Formula	Space group	Case	Functional	Remark	Result	experimental value
AsIn4O10P	P1	-	PBE	-	energy of formation -1.59 eV/atom	-
C2NbSi	P63mc	-	PBE	-	density of states within about 0.4 eV of the Fermi level 0.400 states/eV per atom	-
PbGeSSe	Pmn21	(100) surface, 10.2 Å film	revTPSS	-	ionization energy 4.40 eV	-
PdAu4	C2/m	(001) surface, 6.0 Å film	PBEsol	-	surface energy 1.27 J/m2	-
GeSiTi2	Pmmm	neutral V_Si, 32-atom host supercell	PBE	-	mean outward shift of the defect site's first shell of neighbours -0.021 Å; largest shift of a host atom 0.132 Å	-
C2HfTa	R-3m	N_C, with 12.5% nitrogen	PBEsol	-	density of states within about 0.4 eV of the Fermi level 0.266 states/eV per atom	-
GeSi4C	P3m1	Sb substituting for Ge, 1 in 4	PBEsol	-	density of states within about 0.4 eV of the Fermi level 0.146 states/eV per atom	-
Ga2SSe	-	ultrathin sheet	LDA	-	theoretical band gap 1.91 eV	-
(001)-oriented cubic ClCsO4 surface	-	thickness t = 12.1 Å	PBEsol	-	ionization energy 6.93 eV	-
zinc-blende ZnS	F-43m	(110) surface, 11.4 Å film	PBE0@PBE	-	electron affinity 2.94 eV	electron affinity 3.8 eV ((110) face, photoemission ionisation energy minus band gap)
Mg2N2Sr	P-3m1	Sb_Mg, with 12.5% antimony	PBE	-	theoretical gap between filled and empty levels 0.000 eV	-
NTa	-	(11-20) thin film, thickness ≈ 10 Å	SCAN	-	work function 4.62 eV	-
(100)-oriented Mg2N4SiSn surface	I-4	thickness t = 9.5 Å	PBE	-	mean distance to the nearest neighbour 1.874 Å; distance between the film's outermost nuclei 8.735 Å; shortest distance between two atoms 1.725 Å	-
BaHg	Pm-3m	Zn_Hg, 1 out of 16	PET-MAD-S 1.6 (machine-learned potential)	-	substitution energy 0.84 eV	-
filled skutterudite EuP12Ru4	-	Rh_Ru, 1 out of 8	LDA	doubtful	density of states within about 0.4 eV of the Fermi level 0.310 states/eV per atom; spin polarisation near the Fermi level 58.20 %	-
C2Pa	I4/mmm	-	r2SCAN	-	density of states within about 0.2 eV of the Fermi level 0.755 states/eV per atom; mean Fermi velocity 3.949 10⁵ m/s	-
Al5Zn2	C2/m	neutral V_Al (next to 10 Al and 2 Zn), 35-atom host supercell	PBE	-	mean outward shift of the defect site's first shell of neighbours -0.054 Å; largest shift of a host atom 0.094 Å	-
thortveitite-type O7Si2Y2	-	In_Y, 1 out of 8	PBE	-	lattice constant a 6.894 Å; lattice constant b 9.019 Å; lattice constant c 4.775 Å; mean distance from the doped site to its 6 nearest neighbours 2.215 Å; change in volume per atom -0.927 %	-
GaInSSe	P3m1	Br_S (next to 3 In), 1 out of 8	RPBE+D3	doubtful: it includes the strain energy of another functional's geometry	substitution energy 0.85 eV	-
InIrLi2	F-43m	neutral In_Li (next to 4 Ir and 4 Li), 32-site supercell, all Δμ = 0 relative to the elemental phases	PET-OMAD-S (machine-learned potential)	-	defect formation energy -0.44 eV	-
WS2	P63/mmc	sheet, 1 layer	rev-vdW-DF2	-	electron affinity 3.99 eV	WS2 (R3m): electron affinity 3.62 eV (film, 1 layer, inverse photoemission with UPS)
(001)-oriented AuKNa2O2 surface	Pnnm	thickness t = 7.9 Å	PBE	-	electron affinity 1.81 eV	-
Cu2SeBr	R3m	Cl substituting for Br, 25% Cl	revPBE+SOC	-	density of states within about 0.4 eV of the Fermi level 0.549 states/eV per atom	-
NbSe2Te2W	P-6m2	neutral Te_Se, 24-atom host supercell	rVV10	-	mean outward shift of the defect site's first shell of neighbours 0.054 Å; largest shift of a host atom 0.083 Å	-
Cl2I2MnPb	P2/m	ultrathin sheet, 2-layer-thick film	LDA	-	theoretical band gap 1.49 eV	-
(110)-oriented BaO4W surface	I41/amd	thickness t = 5.7 Å	PBEsol	-	ionization energy 7.14 eV	-
B2 FeRh	Pm-3m	(110) surface, 10.5 Å film	PBEsol	-	mean distance to the nearest neighbour 2.541 Å; distance between the film's outermost nuclei 8.511 Å; shortest distance between two atoms 2.486 Å	-
TaNbP2	P-6m2	(11-20) surface, 6.6 Å film	r2SCAN	doubtful: it includes the strain energy of another functional's geometry	surface energy 2.51 J/m2	-
InSb	-	-	PBEsol	doubtful	highest zone-centre vibration of the computed cell 167.6 cm⁻¹	-
Si2N2O	Cmc21	(010) surface, 11.0 Å film	HSE06@PBE	-	ionization energy 7.48 eV	-
AlSb	F-43m	(110) surface, 6.5 Å film	HSE06	-	electron affinity 4.85 eV	electron affinity 3.6 eV (single crystal, (110) face, 300 K)
NbO7Y3	Cmcm	-	MACE-MPA-0 (machine-learned potential)	-	energy of formation -3.43 eV/atom	-